- Al5C3N in P63mc, +2% biaxial strain in the (0001) plane: PBEsol (remark: without LO-TO splitting) highest zone-center phonon frequency 865 cm-1; vs experiment: unstrained Al5C3N (P63mc): highest zone-centre phonon = 855 cm⁻¹ (powder, Raman backscattering)
- A15 GeMo₃ in Pm3̄n: HSE06 volume 14.8 Å³/atom
- CuNiSb₂Sr₂ in P6̄m2: PBEsol density of states within about 0.2 eV of the Fermi level 0.550 states/eV per atom, shear modulus (Hill average) 32.32 GPa, Young's modulus (Hill average) 81.92 GPa, elastic constant C11 124.3 GPa, elastic constant C12 58.24 GPa, elastic constant C13 29.74 GPa
- Si₂Ta₂TiZr in Cm: PBEsol (remark: without LO-TO splitting) highest zone-center phonon frequency 421 cm-1
- Cs₂PdSe₂ in Immm: PBEsol volume 31.1 Å³/atom
- Ca₂Cl₆CsNa in R3: PET-MAD-S 1.6+D3(BJ) (machine-learned potential) shear modulus (Hill average) 10.94 GPa, Young's modulus (Hill average) 28.77 GPa, elastic constant C11 39.71 GPa, elastic constant C12 17.23 GPa, elastic constant C13 20.42 GPa, elastic constant C33 37.54 GPa
- chalcopyrite CdSiAs2 in I-42d: r²SCAN volume 24.0 Å³/atom
- face-centered cubic iridium, under uniaxial strain of -2.25% in the [111] direction, other dimensions fixed: r²SCAN phonon-limited resistivity at 300 K 4.2 μΩ cm; vs experiment: unstrained Ir (Fm-3m): resistivity = 5.26 μΩ cm (given as electrical conductivity)